Compound & Symmetry & System & Method & Remark & Calculated widest gap near the Fermi level [eV] & Calculated gap between filled and empty levels [eV] & observed \\
\hline
ordered Ga$_{0.6}$Al$_{0.4}$As & Cm & - & RS-DDH & - & 1.430 & 1.430 & Ga0.6Al0.4As (alloy, F-43m): band gap 1.92 eV (film, 296 K, band-edge photoluminescence peak energy, composition by AES) \\
ordered Cs$_{1.5}$Na$_{1.5}$As & R$\bar{3}$m & lead atom occupying a sodium lattice site, site fraction 1/12 & r2SCAN+rVV10 & - & 0.284 & 0.284 & - \\
CsRbHCl & R3m & - & DD-PBE0 & - & 5.995 & 5.995 & - \\
Ba$_2$ZrSnO$_6$ & Fm$\bar{3}$m & - & rVV10 & - & 4.140 & 4.140 & BaZr0.5Sn0.5O3 (alloy, Pm-3m): band gap 4.2 eV (UV-vis diffuse reflectance at room temperature) \\
SrCa$_2$ZnO$_4$ & Cmcm & - & HSE06 & - & 4.633 & 4.633 & - \\
RbLiZnO$_2$ & I$\bar{4}$m2 & cadmium atom occupying a lithium lattice site, site fraction 1/5 & vdW-DF2 & - & 1.708 & 0.000 & - \\
MnAlF$_5$ & Cmcm & silicon atom occupying an aluminum lattice site, site fraction 1/6 & PBEsol & doubtful: the moment doesn't fit the electron count, so bands are partly filled on this k-mesh & 2.193 & 0.000 & - \\
chalcopyrite CuGaTe$_2$ & - & antimony atom occupying a copper lattice site, site fraction 1/8 & HLE16 & - & 0.607 & 0.000 & undoped CuGaTe2 (I-42d): band gap 1.2 eV \\